Computed values

PET-OMAD-S (machine-learned potential) predicts that NbTa2 (P-3m1) has an elastic constant C44 of 34.70 GPa, a Poisson's ratio (Hill average) of 0.414, a longitudinal speed of sound in a polycrystal of 3.810 km/s, a transverse speed of sound in a polycrystal of 1.460 km/s and an elastic Debye temperature of 189.3 K.
GGA-PBEsol predicts that GaAlN2 (R3m) has a volume of 10.9 Å³/atom.
GGA-PBEsol predicts that cubic perovskite CsSrCl3 (remark: doubtful) has a hole mass (harmonic mean over directions) of 2.025 m_e.
GGA-PBEsol gives zinc-blende BeTe (biaxially strained by +1.2% in the (110) plane) (remark: without LO-TO splitting) a highest zone-center phonon frequency of 467 cm-1. As measured, BeTe (F-43m) has a highest zone-centre phonon of 461 cm⁻¹ (film, Raman scattering).
GGA-PBEsol predicts that Ir (+3.6% [001] uniaxial strain) has a density of 22.34 g/cm³, a mean distance to the nearest neighbour of 2.683 Å, a shortest distance from Ir to its first shell of neighbours of 2.683 Å, a longest distance from Ir to its first shell of neighbours of 2.745 Å and a mean transverse strain of -0.923 %. In the lab, unstrained Ir (ccp, Fm-3m) shows a density of 22.65 g/cm³ (293 K).
r²SCAN predicts that alpha-Ti (P63/mmc) (under 3 GPa) has a volume of 16.9 Å³/atom. Experimentally, Ti (P63/mmc) at ambient pressure has a volume of 17.66 Å³/atom (diffraction).
GGA-PBEsol gives CsCl-type RhIn (Pm-3m) a density of 11.14 g/cm³, a mean distance to the nearest neighbour of 2.763 Å, a lattice constant a of 3.190 Å and a mean distance from the In site to its 8 nearest neighbours of 2.763 Å. When RhIn (Pm-3m) is measured, a = 3.2 Å (CsCl type (B2)).
GLLB-SC predicts that cubic CdSe (F-43m) (biaxially strained by +0.5% in the (001) plane) has a hole mass (harmonic mean over directions) of 0.238 m_e. Experiment gives unstrained CdSe (P63mc) a hole mass of 0.6 m_e (density-of-states).